Calculated properties

## Zr₅Ge₄ (Pnma)
r²SCAN results
mean energy of a set of vacancies: 2.09 eV

## lautite (CuAsS) (Pnma)
r²SCAN results
shear modulus: 34 GPa
Young's modulus: 90 GPa

## Lu3Ni2Ga4 (P-6)
RPBE results
remark: −2.80 eV on another face
adsorption energy of S by RPBE: -2.287 eV

## MoPrO₄ (C2/c)
r²SCAN+U results
remark: 4f moments left out
magnetic moment: 0.00 μB per atom

## Gd11YAl20O48 (F222)
r²SCAN results
density: 5.86 g/cm³
energy above competing phases: 1 meV/atom
cohesive energy: 6.73 eV/atom

## 1T-ZrTe₂
r²SCAN+rVV10 results
formation energy: -1.06 eV per atom
observed: formation enthalpy -1.016 eV/atom (powder, 298.15 K, fluorine combustion calorimetry)

## MgHgSeS (R3m)
HSE results
calculated band gap: 1.24 eV

## PdSeO3 (P21/m)
HSE results
calculated band gap: 2.84 eV
observed: PdSeO3 (P21/m): optical gap 2.71 eV (nanostructure, 2 layers, UV-vis absorption)

## Sn₂Nb₃TiC₂ (P3m1), interstitial cobalt atom (Coᵢ)
r²SCAN results
binding energy of one added Co atom: -2.59 eV
volume that one added Co atom takes up: 14.2 Å³
change of the cell's net moment with one Co atom added: 0.00 μB

## wurtz-stannite CdAg₂GeS₄
an optimally tuned hybrid (PBE-based, with a spin-orbit correction) results
calculated excess of the least direct gap over the band gap, by the optimally tuned hybrid: 0.00 eV

## Pb8BiIn15O40 (Cm)
a learned potential, harmonic, on a structure that the potential relaxed and DFT didn't results
lowest optical phonon at Γ (negative if imaginary) by a learned potential: -11 cm⁻¹
highest phonon at Γ without the LO shift by a learned potential: 744 cm⁻¹
lowest phonon among the waves that double the cell (negative if imaginary) by a learned potential: -19 cm⁻¹
most imaginary phonon (negative, or 0 if there is none) by a learned potential: -19 cm⁻¹
top of the phonon spectrum by a learned potential: 745 cm⁻¹

## CdNa₄P₂ (R3̄m)
r²SCAN results
formation energy: -0.46 eV per atom